According to r2SCAN, Sn substituting for Sb (site 4 of 4) in GaAl7As4Sb4 (Cm) (12.5% Sn) has a lattice parameter a of 27.66 Å, a lattice constant b of 4.146 Å, a unit cell dimension c of 7.296 Å, a ⟨d⟩ from the doped site to its 4 NNs of 2.627 Å and a volumetric strain based on volume per atom of -0.011 %.
According to PBE+D3(BJ), Bi3Sb3Se4Te5 (Cm) has a lattice parameter a of 21.89 Å, a lattice constant b of 4.216 Å, a unit cell dimension c of 10.12 Å, a ρ of 7.120 g cm⁻³, an average nearest-neighbor distance of 2.962 Å and a cell angle beta (conventional cell) of 103.5 deg.
According to r2SCAN, the point defect N_O in orthorhombic CsO (Immm) (1 of 16 replaced) has a lattice parameter a of 4.381 Å, a lattice constant b of 6.440 Å, a unit cell dimension c of 7.551 Å, an average distance from the impurity site to its closest neighbour of 1.374 Å and a volumetric strain based on volume per atom of 0.768 %.
According to PBEsol, Sn substituting for Sc in ScGaO3 (R3c) (25% Sn) has a lattice parameter a of 5.222 Å, a unit cell dimension c of 13.74 Å, a ⟨d⟩ from the doped site to its 6 NNs of 2.212 Å and a volumetric strain based on volume per atom of 2.323 %.
According to LDA, the point defect Bi_Zr in t-ZrO2 (1 of 8 replaced) has a lattice parameter a of 3.587 Å, a unit cell dimension c of 5.171 Å, a ⟨d⟩ from the doped site to its 8 NNs of 2.300 Å and a volumetric strain based on volume per atom of 3.091 %.
According to PBEsol, the point defect Se_Cl (next to 1 Fe and 4 Li) in monoclinic Li4CuFeCl8 (C2/m) (Se doping level: 12.5%) has a lattice parameter a of 11.07 Å, a lattice constant b of 5.133 Å, a unit cell dimension c of 10.33 Å, a ⟨d⟩ from the doped site to its 5 NNs of 2.555 Å and a volumetric strain based on volume per atom of 1.151 %.
At the r2SCAN level, orthorhombic InAl5As6 (Pmm2) shows a lattice parameter a of 4.062 Å, a lattice constant b of 12.20 Å, a unit cell dimension c of 5.739 Å, a ρ of 4.082 g cm⁻³, an average nearest-neighbor distance of 2.469 Å and an average distance from In to its 4 nearest neighbors of 2.613 Å.
At the r2SCAN level, La3Al11 (C2/m) shows a lattice parameter a of 13.86 Å, a lattice constant b of 10.07 Å and a unit cell dimension c of 4.430 Å.
At the PBE level, Fe substituting for Sn (next to 5 S and 1 Se) in Sn2S3Se (Ima2) (1 in 8) shows a lattice parameter a of 7.620 Å, a lattice constant b of 10.52 Å, a unit cell dimension c of 7.360 Å, a ⟨d⟩ from the doped site to its 6 NNs of 2.351 Å and a volumetric strain based on volume per atom of -3.003 %.
Experiment gives KMgP (P4/nmm) a = 4.446, c = 7.544 Å. At the PBEsol level, tetragonal KMgP (P4/nmm) shows a lattice parameter a of 4.420 Å and a unit cell dimension c of 7.521 Å.
According to PBE, the point defect Li_Mg (site 1 of 2) in clinopyroxene MgGeO3 (Li doping level: 25%) has a lattice parameter a of 9.627 Å, a lattice constant b of 9.205 Å, a unit cell dimension c of 5.188 Å, a ⟨d⟩ from the doped site to its 6 NNs of 2.142 Å and a volumetric strain based on volume per atom of -0.050 %.
According to PBEsol, the point defect Sn_Ga in zinc-blende GaN (1 of 16 replaced) has a lattice parameter a of 4.544 Å, a ⟨d⟩ from the doped site to its 4 NNs of 2.082 Å and a volumetric strain based on volume per atom of 2.987 %.
According to r2SCAN+D3(BJ), the point defect P_Se (site 2 of 4) in orthorhombic WHf3Se8 (Pmm2) (1 of 16 replaced) has a lattice parameter a of 3.561 Å, a lattice constant b of 12.66 Å, a unit cell dimension c of 6.248 Å, a ⟨d⟩ from the doped site to its 3 NNs of 2.521 Å and a volumetric strain based on volume per atom of -1.491 %.
According to PBEsol, trigonal Ga4PAs2Sb (P3m1) has a lattice parameter a of 4.037 Å and a unit cell dimension c of 13.30 Å.
At the LDA level, Y2Sc2InN5 (C2/m) shows a lattice parameter a of 10.73 Å, a lattice constant b of 3.278 Å, a unit cell dimension c of 8.041 Å, a ρ of 6.061 g cm⁻³, an average nearest-neighbor distance of 2.264 Å and a cell angle beta (conventional cell) of 118.7 deg.
According to PBEsol, monoclinic ordered Ge0.7Si0.3 (Cm) has a lattice parameter a of 6.843 Å, a lattice constant b of 19.77 Å and a unit cell dimension c of 3.954 Å.
According to PBEsol, orthorhombic InGa2N3 (Cmc21) has a lattice parameter a of 3.281 Å, a lattice constant b of 17.19 Å and a unit cell dimension c of 5.367 Å.
According to PBEsol, monoclinic CoPd (C2/m) has a lattice parameter a of 8.806 Å, a lattice constant b of 2.648 Å, a unit cell dimension c of 4.493 Å, a ρ of 10.78 g cm⁻³, an average nearest-neighbor distance of 2.503 Å and a cell angle beta (conventional cell) of 103.4 deg.
According to PBEsol, the point defect Zn_Ga in L12 Fe3Ga (Zn doping level: 25%) has a lattice parameter a of 3.594 Å, a ⟨d⟩ from the doped site to its 12 NNs of 2.538 Å and a volumetric strain based on volume per atom of -0.397 %.
According to PBEsol, the point defect Bi_Sn in tetragonal MgAg2SnS4 (I-4) (1 of 4 replaced) has a lattice parameter a of 5.758 Å, a unit cell dimension c of 11.34 Å, a ⟨d⟩ from the doped site to its 4 NNs of 2.606 Å and a volumetric strain based on volume per atom of 1.299 %.
According to PBEsol, Cr2MnO4 (I41/amd) has a lattice parameter a of 5.901 Å and a unit cell dimension c of 8.342 Å.
At the PBE level, monoclinic Te2As2S (C2/m) shows a lattice parameter a of 14.79 Å, a lattice constant b of 3.902 Å, a unit cell dimension c of 10.12 Å, a ρ of 4.987 g cm⁻³, an average nearest-neighbor distance of 2.623 Å and a cell angle beta (conventional cell) of 95.00 deg.
According to PBEsol, the point defect C_N (site 3 of 6) in orthorhombic GaSc2Al3N6 (Amm2) (C doping level: 4.17%) has a lattice parameter a of 4.301 Å, a lattice constant b of 4.297 Å, a unit cell dimension c of 12.51 Å, a ⟨d⟩ from the doped site to its 6 NNs of 2.118 Å and a volumetric strain based on volume per atom of 0.559 %.
When TiGe2 (Fddd) is measured, a = 8.611, b = 5.031, c = 8.789 Å (powder XRD, on the paper's own axes). At the PBEsol level, C54 TiGe2 (Fddd) shows a lattice parameter a of 4.983 Å, a lattice constant b of 8.526 Å and a unit cell dimension c of 8.745 Å.